Computed values

At the HSE06@PBE level, orthorhombic SnO (tin monoxide) (No. 31) shows a theoretical energy gap of 2.0 eV. In experiments on SnO (P4/nmm), the band gap is 0.7 eV (indirect, approximate). At the revPBE level, trigonal VTa₂C₃ (No. 164) shows a density of electronic states g(E) within roughly 0.4 eV on either side of the Fermi level of 0.403 states/eV per atom. At the MACE-MPA-0 (machine-learned potential) level, TiSi2O6 (C222) (+0.75% biaxial strain in the (001) plane) shows an energy relative to the unstrained structure of 0.571 meV/atom and an average in-plane stress (tensile positive) of 0.772 GPa. According to DFT-r2SCAN, Sn3GePb3 (Cm) has an average volume per atom of 36 A^3/atom. According to DFT-PBE, CsCl-type AgLa (No. 221) (+2% (001) biaxial strain) has an average volume per atom of 28 A^3/atom. In experiments on unstrained AgLa (Pm-3m), the volume is 26.58 Å³/atom (diffraction). According to DFT-PBE, hexagonal InP (indium phosphide) (No. 187) has a bulk modulus of 63 GPa. As measured, InP (zincblende, F-43m) has a bulk modulus of 71.1 GPa (ultrasonic). According to DFT-PBE, orthorhombic VO₂ (vanadium dioxide) (No. 26) (+4.5% biaxial strain in (001), no Poisson relaxation) (remark: not the ground state) has a maximum local spin moment of 0.717 Bohr magnetons, an energy relative to the unstrained structure of 51.43 meV/atom and an average in-plane stress (tensile positive) of 15.57 GPa. According to DFT-PBE, trigonal GeBi₂Ga₂S₇ (No. 164) (remark: doubtful: it includes the strain energy of another functional's geometry) has an E_form of -0.3 eV atom⁻¹. According to DFT-r2SCAN, NaCr3Al4O12 (R-3) has a maximum local spin moment of 2.570 Bohr magnetons. At the MACE-MPA-0 (machine-learned potential) level, orthorhombic ordered Ca₀.₅Sr₀.₅ZrO₃ (No. 25) shows a frequency of the lowest Γ-point optical mode (negative values denote imaginary frequencies) of 80.92 1/cm. At the PBE0@PBE level, tetragonal Sr₂PbHf₃O₉ (No. 123) ([100]–[001] shear strain: +3.6%) shows a theoretical energy gap of 5.1 eV. At the DFT-PBE level, monoclinic MnBr₂ (manganese(II) bromide) (No. 12) ([010]–[001] shear strain: +1.5%) shows a magnetization M of 0.0 Bohr magnetons per atom. According to DFT-PBE, ZrGe2O6 (C222) has an electron band mass of 0.89 m0. At the DFT-PBEsol level, orthorhombic GeHf₃O₈ (No. 71) shows an electron band mass of 0.53 m0. At the rev-vdW-DF2 level, Sn2SeTe (C2/m) shows an average volume per atom of 29 A^3/atom. At the DFT (LDA) level, rhombohedral Cr₃NiO₆ (No. 146) (remark: not the ground state) shows a theoretical energy gap of 0.0 eV. According to DFT-r2SCAN, tetragonal GeBi₂S₂Te₂ (No. 119) has an E_form of -0.1 eV atom⁻¹. According to DFT-PBEsol, monoclinic Co₅Pd₃ (No. 12) (uniaxially strained by -4.5% along [010], zero transverse strain) has a mean nearest-neighbour distance of 2.462 angstrom, a d_min(Pd–first shell) of 2.481 angstrom and a distance from Pd to its farthest first-shell neighbor of 2.638 angstrom. At the rev-vdW-DF2 level, 1T-hafnium diselenide shows an average volume per atom of 25 A^3/atom. At the DFT-r2SCAN level, hexagonal close-packed lead (remark: doubtful) shows a mean Fermi velocity ⟨v_F⟩ of 10.67 10⁵ m/s. According to DFT-PBEsol, monoclinic KO₃Cl (remark: without LO-TO splitting) has a highest Γ-point phonon frequency of 936 1/cm. In the lab, it shows a highest zone-centre phonon of 982 cm⁻¹ (Raman). At the PET-OMat-S (machine-learned potential) level, tetragonal ordered Sr₀.₅Ca₀.₅GaHF₄ (No. 139) (-1% (100) biaxial strain) shows an energy relative to the unstrained structure of 1.304 meV/atom and an average in-plane stress (tensile positive) of -1.564 GPa. According to MACE-MPA-0 (machine-learned potential), trigonal ordered Sn₀.₂₅Si₀.₂₅Ge₀.₅ (No. 156) has an average volume per atom of 25 A^3/atom. According to DFT-PBE, hexagonal ZrMoN₂ (No. 187) has an E_form of -0.9 eV atom⁻¹. According to HSE06@PBE, KGeI3 (R3m) (on the lattice of TlGeI3) has a theoretical lowest direct bandgap of 1.390 eV. According to PBEsol+SOC, rock-salt RbI (Fm-3m) (at 1.5 GPa) has a theoretical energy gap of 3.6 eV. As measured, RbI (rocksalt, Fm-3m) at ambient pressure has a band gap of 6.1 eV. At the DFT (LDA) level, rhombohedral Si₅C₃Ge₂ (No. 160) (under 5 GPa) shows a theoretical energy gap of 0.0 eV. At the revPBE level, a freestanding sheet of MoS₂ (molybdenum disulfide) (uniaxial strain of +0.75% parallel to the shortest primitive vector) shows an energy relative to the unstrained structure of 0.558 meV/atom and a σ_2D (uniaxial, tensile positive) of 0.877 N/m. According to DFT-PBE, tetragonal IrRhAl₂ (No. 123) has an average volume per atom of 14 A^3/atom. According to PET-OMAD-S (machine-learned potential), B1 lithium bromide has an average volume per atom of 20 A^3/atom. When it is measured, the volume is 20.81 Å³/atom (diffraction). At the PBEsol+D3(BJ)+SOC level, tetragonal ZnIn₂Te₄ (zinc indium telluride) (No. 82) shows a theoretical lowest direct bandgap of 0.529 eV. When it is measured, the smallest direct gap is 1.87 eV (reflectivity). According to PBE+D3(BJ), a freestanding sheet of CdI₂ (cadmium iodide) has a theoretical lowest direct bandgap of 2.659 eV.